Simulation summary

r²SCAN gives sanmartinite (ZnWO4) a theoretical least direct gap of 3.34 eV and a theoretical band gap with spin-orbit coupling of 3.28 eV.
r²SCAN gives Gd2RuO6 (C2/c) a theoretical least direct gap of 1.00 eV.
HSE predicts that a randomly mixed alloy of In0.75Dy0.25TaO4 (P2/c) (remark: 4f levels left out) has a theoretical least direct gap of 5.61 eV.
r2SCAN+rVV10 predicts that C21H14NOP (P21) has a theoretical least direct gap of 2.43 eV.
r²SCAN gives Ba3W2O9 (R-3c) a theoretical least direct gap of 3.98 eV and a theoretical band gap with spin-orbit coupling of 3.88 eV.
r2SCAN+rVV10 predicts that LiAl(NH2)4 (P21/c) has a theoretical least direct gap of 3.93 eV.
As measured, WO3 (P21/c) has a smallest direct gap of 3.5 eV (direct optical gap, photoelectrochemical). As measured, WO3 (monoclinic) has a band gap of 2.6 eV (approximate value). r²SCAN predicts that WO3 (P4/nmm) has a theoretical least direct gap of 0.94 eV and a theoretical band gap with spin-orbit coupling of 0.89 eV.
r²SCAN gives barium tetragermanate-type BaSi4O9 (P321) a theoretical least direct gap of 5.32 eV.
When GdAlO3 (Pnma) is measured, the optical gap is 7.08 eV (host exciton energy). r²SCAN gives GdAlO3 (R-3c) a theoretical least direct gap of 4.59 eV.
r²SCAN predicts that Bi2SiO5 (Cmc21) has a theoretical least direct gap of 3.31 eV and a theoretical band gap with spin-orbit coupling of 2.96 eV.
r²SCAN gives NiIrF6 (P-31c) a theoretical least direct gap of 0.50 eV.
r2SCAN+rVV10 gives InAlSe3 (Cmc21) a theoretical least direct gap of 1.72 eV.
Measurements on CoTeO4 (dirutile-type monoclinic, P21/c) find a band gap of 2.42 eV (optical absorption spectroscopy). r2SCAN+U+rVV10 predicts that CoTeO4 (P2/m) has a theoretical least direct gap of 1.24 eV and a theoretical band gap with spin-orbit coupling of 1.24 eV.
r2SCAN+rVV10 gives BaSe2 (I4/mmm) a theoretical least direct gap of 1.39 eV.
r²SCAN predicts that BaSi2O5 (Pnma) has a theoretical least direct gap of 5.67 eV.
r²SCAN predicts that A-site-ordered perovskite CaCu3Mn4O12 has a theoretical least direct gap of 0.88 eV.